Calculated properties

According to DFT (PBE), intermetallic NiFe (C2/m) has a volume per atom of 11.4 Å³/atom. Measurements on NiFe (P4/mmm) find a volume of 11.49 Å³/atom (diffraction).

According to DFT (PBEsol), ordered Mg0.5Zn1.5Sn0.5Si0.5O4 (R3m) has a volume per atom of 10.6 Å³/atom.

At the SevenNet-l3i5 (machine-learned potential) level, zinc(II) selenide shows a volume per atom of 23.6 Å³/atom. Experiment gives it a volume of 22.55 Å³/atom (diffraction).

According to EAM (force field), MgPb (Pmma) (remark: doubtful: it relaxed to a cell whose proportions differ from the given one's by over 8%) has a volume per atom of 25.7 Å³/atom.

According to PBE+D3(BJ), tungsten telluride (Pmn21) has a volume per atom of 24.7 Å³/atom.

According to DFT (PBEsol), Al3P2As (Cm) has a volume per atom of 21.3 Å³/atom.

According to PET-OMat-S (machine-learned potential), cobalt disilicide (P4/mmm) has a volume per atom of 12.7 Å³/atom. In the lab, CoSi2 (Fm-3m) shows a volume of 12.87 Å³/atom (diffraction).

According to DFT (PBEsol), ordered PbSe0.5S0.5 (P4/mmm) has a volume per atom of 27.2 Å³/atom.